Computed values

Formula, Symmetry, Case, Method, Remark, Result, measured
Y₃LaO₆, Cm, uniaxial strain ∥ [001]: +0.8%, DFT-PBEsol, -, a 13.27 Å; b-axis lattice constant 3.653 Å; c 6.547 Å; mass density 5.969 g cm⁻³; average distance from each atom to its closest neighbor 2.255 Å; minimum first-shell coordination distance d_min of La 2.316 Å, -
BaZrO2Se, P4/mmm, -, MACE-MPA-0 (machine-learned potential), -, volume 20.3 Å^3/atom, -
titanium dibromide (TiBr₂), -, "freestanding sheet, uniaxial ε = -1.2% along the shortest lattice translation", DFT-PBEsol, -, ionisation energy 4.35 eV, -
NbTa₂C₃, P3̄m1, P = 6 GPa, PW91, -, density of states at the Fermi level 0.283 states/eV per atom, -
MoTa₅N₆, P6̄m2, (0001)-plane biaxial strain: +2.4%, vdW-DF-C09, -, computed band gap 0.00 eV, -
Pb₂AlZr, Pmma, -, PET-OMat-S (machine-learned potential), -, volume 24.8 Å^3/atom, -
vanadium diselenide (VSe₂), Pa3̄, -, PBE+D3(BJ), doubtful, magnetic moment per atom 1.00 Bohr magnetons per atom, -
Mn₂NdSi₂, I4/mmm, -, DFT-PBEsol, -, a 3.873 Å; c 10.45 Å; mass density 6.573 g cm⁻³; average distance from each atom to its closest neighbor 2.481 Å, "a = 3.998, c = 10.51 Å (diffraction)"
ZrBe₁₂, I4/mmm, -, DFT-PBE, -, D(E) averaged from about 0.4 eV below to about 0.4 eV above E_F 0.186 states/eV per atom, -
AlMnBi₂O₆, P4/mmm, P = 8 GPa, DFT-PBEsol, -, D(E) averaged from about 0.2 eV below to about 0.2 eV above E_F 0.216 states/eV per atom; spin polarization around the Fermi energy -27.19 %; highest spin magnetic moment among all atomic sites 2.672 Bohr magnetons, -
Sn₂ZrPb₃O₉, Cmmm, -, DFT-PBEsol, -, electron effective mass 0.31 m_e, -
Sr2PbNbO6, P4mm, -, MACE-MPA-0 (machine-learned potential), -, volume 16.2 Å^3/atom, -